Simulation summary

PBEsol run on melilite-type Sr2MgSi2O7 finished: volume = 14 A^3/atom [observed: volume = 13.81 Å³/atom (293 K, diffraction)]
revPBE+D3 run on B2 TiCo (Pm-3m) finished: incompressibility = 183 GPa [observed: bulk modulus = 154 GPa]
vdW-DF2 run on NiCr2O4 (Fd-3m) finished: unit cell dimension a = 8.502 Å [observed: a = 8.32 Å (H1_1 (spinel type), diffraction)]
AM05 run on euclase (BeAlSiO4(OH)) finished: volume = 9 A^3/atom [observed: volume = 8.67 Å³/atom (diffraction)]
RPBE run on β-SrCN2 finished: unit cell dimension a = 4.072 Å, c-axis lattice parameter = 15.250 Å [observed: a = 3.973, c = 15.028 Å (293 K, diffraction)]
revPBE+D3 run on sanbornite (BaSi2O5) finished: static k value = 8 [observed: static permittivity = 6.7 (polycrystal, 92% dense, Hakki-Coleman resonator)]
optB86b-vdW run on CsSbSe2 (P21/c) finished: unit cell dimension a = 7.556 Å, length of lattice vector b = 10.152 Å, c-axis lattice parameter = 7.512 Å, crystallographic angle β = 102.73 degrees
rev-vdW-DF2 run on beta1-Ni3Si finished: unit cell dimension a = 3.491 Å [observed: a = 3.5 Å (L1_2)]
LDA run on FeB-type TiSi finished: volume = 14 A^3/atom
LAK run on LiEuPSe4 (Ama2) finished: E_f = -1.0 eV per atom
HSE06 run on Li2MoO4 (R-3) finished: volume = 14 A^3/atom [observed: volume = 13.49 Å³/atom (150 K, diffraction)]
PBEsol run on Pb5Ge3O11 (P3) finished: unit cell dimension a = 10.247 Å, c-axis lattice parameter = 10.693 Å [observed: a = 10.229, c = 10.663 Å (298 K, diffraction)]
AM05 run on Be (P6_3/mmc) (remark: without LO-TO splitting) finished: highest phonon wavenumber at q = 0 (without LO–TO splitting) = 711 cm^-1
r2SCAN+U run on Mn5Si3O12 (Ia-3d) finished: E_f = -2.5 eV per atom
HSE06 with spin-orbit coupling run on KV2O4(IO3)3 (Ima2), geometry optimized with r2SCAN finished: calculated minimum direct energy gap = 2.81 eV
r2SCAN+U with independent particles and HSE06's gap run on BaMnO3 (P6_3mc), lattice parameters and atomic positions from r2SCAN+U finished: electronic part of the relative permittivity (ε_el) = 4.68